Formula & Space group & Case & Theory & Remark & Polycrystalline shear wave velocity [km s⁻¹] & Debye temperature (elastic) [K] & observed \\
\hline
orthorhombic MgZn₃S₂Se₂ & Cmm2, orthorhombic & - & GGA-PBEsol & - & 2.481 & 297.2 & - \\
TiRuCoAl & Pmmm & - & LDA & - & 3.954 & 565.0 & - \\
tetragonal AgPd₂Zn & P4/mmm, tetragonal & P4/mmm before relaxation & optB88-vdW & - & 1.975 & 264.8 & - \\
monoclinic Ba₂SrCdTe₄ & P2/m, monoclinic & - & GGA-PBEsol & - & 1.660 & 166.5 & - \\
monoclinic Pb₂CN₂Cl₂ & C2/m, monoclinic & - & r²SCAN & - & 1.610 & 193.4 & - \\
cubic Nb & Fd-3m, cubic & - & r²SCAN & - & 2.409 & 304.7 & Nb (Im-3m): transverse speed of sound 2.11 km/s (ultrasonic), Debye temperature 275 K (compiled low-temperature limit) \\
orthorhombic CdHg₃S₂TeSe & Imm2, orthorhombic & Imm2 atomic arrangement with 100% mixed pairs & PET-OMAD-S (machine-learned potential) & - & 1.382 & 152.5 & - \\
monoclinic TaNb₃N₄ & C2/c, monoclinic & - & PET-OMat-S (machine-learned potential) & - & 4.235 & 633.4 & - \\
triclinic Sn₄SbAs₂ & P1, triclinic & - & PET-OMat-S (machine-learned potential) & doubtful: it relaxed to a cell whose proportions differ from the given one's by over 8% & 1.364 & 144.3 & - \\
tetragonal Ti₅CuNi₂ & P4/mmm, tetragonal & - & EAM (force field) & - & 2.385 & 322.6 & - \\
monoclinic YScGe₂O₇ & C2, monoclinic & - & r²SCAN & - & 3.223 & 456.7 & - \\
tetragonal In₂PAs & P-4m2, tetragonal & - & PET-MAD-S 1.6 (machine-learned potential) & - & 2.271 & 251.8 & - \\